Computed values

* Sr3Pd2Sb3 (space group Cmcm), neutral Sb vacancy, at the Sb-rich extreme: r²SCAN E_f 1.84 eV
* LaCoB5O10 (space group P21/c): r²SCAN+U G 78 GPa, Young's modulus E 200 GPa
* Hf4TaN4 (space group I4/m), Co as a dilute alloying solute: r²SCAN ΔH_sol(Co) 1.85 eV, solution energy of Co at the solubility limit 2.39 eV, change in supercell volume due to one Co atom -2.5 Å3
* orthorhombic lanthanum ferrite (space group Pnma): r²SCANh calculated VBM–CBM gap 3.11 eV
* thallium antimony telluride (TlSbTe2) (space group R-3m): r²SCAN+rVV10 V/N 33.5 Å^3/atom [lab value: volume 32.93 Å³/atom (diffraction)]
* LiNbO3-type iron(II) titanate: HSE calculated minimum direct energy gap 2.42 eV, density ρ 4.84 g/cm³, decomposition energy ΔEd (compound minus competing phases) 23 meV per atom [lab value: density 4.9 g/cm³ (wangdaodeite (LiNbO3 type))]
* CaPt4Si2 (space group Pnma), (101) slab: r²SCAN vacuum work function 4.34 eV
* Hf4ZrC4 (space group C2/m), (101) slab: r²SCAN vacuum work function 3.35 eV
* Th5Rh2 (space group C2/c), (311) slab: r²SCAN surface energy σ 1.28 J m⁻²
* (SF3)(BF4) (space group Pnma): r²SCAN+rVV10 heat of formation -2.39 eV atom⁻¹ [lab value: (SF3)(BF4) (phase not stated): formation enthalpy -2025 kJ/mol (298 K)]
* BaAuGa (space group P63/mmc), (10-13) surface: LDA vacuum work function 2.45 eV
* Ti2Ni2In (space group P42/mnm): r²SCAN density ρ 7.40 g/cm³, decomposition energy ΔEd (compound minus competing phases) -67 meV per atom, cohesive energy of the solid 4.64 eV atom⁻¹, density of states at the Fermi energy 0.63 per eV per atom